Simulation summary

BaO4Ra3 (Cmmm) | optPBE-vdW (remark: doubtful) | mean electron effective mass: 0.52 m_e
nickel trialuminide (Pmmm) | DFT-PBEsol | volume: 13.9 Å³/atom
CsHI2 (C2/c) | DFT (LDA) | lowest optical phonon at the zone centre (negative if imaginary): 15.52 cm⁻¹
CuAu-ordered AlGaN2 | DFT-r2SCAN | calculated band gap: 3.36 eV
AlGa7S8 (P3m1), +1% uniaxial strain along [11-20], other dimensions held | r²SCAN+D3(BJ) | energy relative to the unstrained cell: 0.815 meV/atom | uniaxial stress, positive in tension: 1.201 GPa
BiO6ScSr2 (R-3) | optPBE-vdW (remark: doubtful) | hole mass (harmonic mean over directions): 2.781 m_e
ScSBr (C2/m) | rVV10 | calculated band gap: 1.92 eV
PbSi2Sn3 (Imm2) | DFT-PBEsol (remark: without LO-TO splitting) | highest zone-center phonon frequency: 317 cm-1
Al2PtRh (P4/mmm) | DFT-HSE06 | volume: 13.7 Å³/atom
S3SeTe2Zr3 (Cm), +1.5% biaxial strain in the (001) plane | optPBE-vdW | energy relative to the unstrained cell: 4.750 meV/atom | mean in-plane stress, positive in tension: 1.868 GPa
Ag5Ba2S6Y (C2/m), -0.5% biaxial strain in the (010) plane | DFT-HSE06 | calculated band gap: 2.10 eV
MgPb3S6Sn2 (P3m1) | DFT-r2SCAN | density: 6.091 g/cm³ | mean distance to the nearest neighbour: 2.873 Å | lattice constant a: 4.085 Å | lattice constant c: 20.29 Å | mean distance from the S site to its 6 nearest neighbours: 2.905 Å
NbNi2Ta3W6 (Immm) | DFT-PBEsol | bulk modulus: 260 GPa
AlAuLiY (F-43m) | DFT-HSE06 | mean electron effective mass: 0.48 m_e
F3O3Rb3W (R3) | PET-MAD-S 1.6 (machine-learned potential) (remark: without LO-TO splitting) | highest zone-center phonon frequency: 903 cm-1
Al3AsGaP3 (Pmm2) | DFT-PBEsol | formation energy: -0.49 eV/atom
RuTi3 (Immm), +2% biaxial strain in the (001) plane | DFT-r2SCAN | lowest optical phonon at the zone centre (negative if imaginary): 168.3 cm⁻¹
Ge4TiW (F222) | DFT-PBEsol | density of states within about 0.2 eV of the Fermi level: 0.477 states/eV per atom | Drude plasma energy (mean over directions): 3.578 eV | resistivity times mean free path, ρλ (mean over directions): 16.29 10⁻¹⁶ Ω m²
GeO2 (I-4m2) | DFT-PBEsol | lowest optical phonon at the zone centre (negative if imaginary): 15.50 cm⁻¹ | mean electronic relative permittivity: 2.685 | long-wavelength refractive index (mean over directions): 1.639 | birefringence (extraordinary less ordinary index): -0.005; vs experimental value: GeO2 (P42/mnm): electronic permittivity 4.1 (in the basal plane); GeO2 (amorphous): refractive index 1.607 (at 589 nm); GeO2 (hexagonal, P3121): size of the birefringence 0.04
HfRu2P2 (I4/mmm) | TM | volume: 14.3 Å³/atom
AlSi2Y2 (Immm), +0.5% biaxial strain in the (001) plane | DFT-PBEsol (remark: without LO-TO splitting) | highest zone-center phonon frequency: 367 cm-1
ruthenium monosilicide (P4/nmm) | TM | volume: 13.0 Å³/atom
silica (C222_1) | non-SCC DFTB (tight binding) | volume: 13.9 Å³/atom; vs experimental value: volume 15.08 Å³/atom (diffraction)
MgPd2Sn (Fm-3m) | r²SCAN-L | volume: 17.0 Å³/atom
CuGe2Ta (P4/nmm) | optB88-vdW | volume: 15.7 Å³/atom
CaInLaZn (F-43m) | MS-PBEl | volume: 28.3 Å³/atom
CrB-type tantalum monoboride | MS-B86bl | density of states within about 0.2 eV of the Fermi level: 0.206 states/eV per atom | mean Fermi velocity: 6.753 10⁵ m/s
CHf3N2 (Immm) | MACE-MPA-0 (machine-learned potential) | shear modulus (Hill average): 181.6 GPa | Young's modulus (Hill average): 451.9 GPa | Poisson's ratio (Hill average): 0.244 | longitudinal speed of sound in a polycrystal: 6.319 km/s | transverse speed of sound in a polycrystal: 3.676 km/s | elastic Debye temperature: 532.6 K
indium nitride (R3m) | DFT-r2SCAN (remark: without LO-TO splitting) | highest zone-center phonon frequency: 589 cm-1; vs experimental value: InN (F-43m): highest zone-centre phonon 457 cm⁻¹ (film, Raman scattering)
AgCd (I4_1/amd), on the lattice of AuAg | DFT-HSE06 | calculated band gap: 0.00 eV; vs experimental value: unstrained AgCd (Pm-3m): band gap 0 eV (metallic, no gap)
Be2Cd2S3Se (Amm2), at 10 GPa | DFT-r2SCAN | lattice constant a: 3.574 Å | lattice constant b: 7.227 Å | lattice constant c: 11.13 Å | density: 4.830 g/cm³ | mean distance to the nearest neighbour: 2.182 Å | shortest distance from S to its first shell of neighbours: 2.074 Å
Cs4TlBr5 (I4) | MACE-MPA-0 (machine-learned potential) (remark: without LO-TO splitting) | highest zone-center phonon frequency: 79 cm-1